DFT results

[DFT-PBEsol] Ca2NiGe2 [C2/m]: DOS within ~0.2 eV of EF = 0.506 states/eV per atom
[DFT-r2SCAN] BaLuFe2O5 [P4/mmm] (remark: doubtful): ΔEf = -2.52 eV atom⁻¹
[AM05] demicheleite-(Br) (BiSBr) [Pnma]: calculated smallest valence-to-conduction band gap at the same k-point = 1.936 eV; vs experiment: BiSBr (Pnma): smallest direct gap = 2.25 eV (nanostructure, optical absorption)
[MACE-MPA-0 (machine-learned potential)] MgPb3SnTe5 [R3m], R3m order with 7% unlike pairs: ΔEf = -0.47 eV atom⁻¹
[DFT-r2SCAN] Rb2MgIBr3 [Immm], at 1.5 GPa: average volume per atom = 35.0 A^3/atom
[HSE06+BSE] silicon(IV) iodide [I-43m]: Eb (lowest direct exciton) = 1.340 eV
[PBEsol+SOC] Gd3Pt2AuIn3 [P-62m], on the lattice of La3Pt2AuIn3: DOS within ~0.2 eV of EF = 0.744 states/eV per atom, largest local spin magnetic moment μ_spin = 6.752 μ_B, largest single-atom μ_orb (magnitude) = 0.073 μ_B
[HSEsol] Li2CaPH [Cmcm], on the lattice of Li2SrPH: calculated Eg = 1.77 eV